First-principles data

antifluorite dirubidium oxide (Fm3̄m) by DFT-LDA -> G_VRH 11.97 GPa, Young's modulus E in the Hill approximation 32.10 GPa, C11 75.15 GPa, C12 12.94 GPa, C44 5.50 GPa
SnAlAgTe₄ (I4̄) by optB88-vdW -> electron effective mass m* 0.39 m₀
NbZrBaNaO₆ (F4̄3m) by r2SCAN meta-GGA -> calculated minimum direct band gap 2.879 eV
Rb₂GeBr₂I₂ (I4/mmm), (001) in-plane biaxial strain of +2% by LAK -> hole effective mass mh* harmonically averaged over directions 0.283 m₀, E(ε) − E(0) 3.830 meV per atom, average in-plane normal stress (+ tensile, − compressive) 0.738 GPa
YFeIn (C2/m) by r2SCAN meta-GGA -> bulk modulus B0 68 GPa
Sc₃O (R3̄c) by SevenNet-l3i5 (machine-learned potential) -> C44 40.98 GPa, Poisson's ratio (Voigt–Reuss–Hill average) 0.322, longitudinal sound speed in the polycrystalline material 7.182 km/s, polycrystalline shear wave velocity 3.677 km/s, Debye temperature derived from elastic moduli 471.6 K
C₃ClN (P2₁/m) by MN15-L -> electron effective mass m* 0.92 m₀
Pd₁₂Hf₂TiSc (I4/mmm), -0.5% [100] uniaxial strain by HSE06 hybrid DFT -> mean density of states in a window of roughly ±0.4 eV centred on EF 0.088 states/eV per atom
Nb4O5 (P42/nmc), -2.4% biaxial strain in the (110) plane by PET-OMat-S (machine-learned potential) -> atomic volume 12.0 Å3/atom [measured: unstrained Nb4O5 (P42/nmc): volume = 11.83 Å³/atom (diffraction)]
BaSrCuAsO (P-1) by DFT (PBEsol) -> hole effective mass mh* harmonically averaged over directions 0.306 m₀, G_VRH 31.67 GPa, Young's modulus E in the Hill approximation 80.43 GPa, maximum zone-centre phonon frequency ω_max of the modelled cell 425.8 1/cm, Poisson's ratio (Voigt–Reuss–Hill average) 0.270, longitudinal sound speed in the polycrystalline material 4.211 km/s
Co3Cu7 (C2/m) by EAM (force field) -> frequency of the lowest Γ-point optical mode (negative values denote imaginary frequencies) 93.15 1/cm
Hf₄CO₂N (P4/mmm), constrained to the Ti₄CO₂N lattice by mTASK -> mean density of states in a window of roughly ±0.4 eV centred on EF 0.252 states/eV per atom
AgCu2HfSe4 (I-42m) by r2SCAN meta-GGA -> atomic volume 23.9 Å3/atom
MgP₄O₈ (P1̄) by r2SCAN meta-GGA (remark: doubtful) -> hole effective mass mh* harmonically averaged over directions 1.845 m₀
Ni₇Fe₆V (P4/mmm), under 1.5 GPa by DFT (PBEsol) -> atomic volume 10.8 Å3/atom
tetraphosphorus nonasulfide (P₄S₉) (P2₁/c), +2% [100] uniaxial strain by HSE06+D3(BJ) -> atomic volume 23.9 Å3/atom [measured: unstrained P4S9 (P21/c): volume = 25.03 Å³/atom (diffraction)]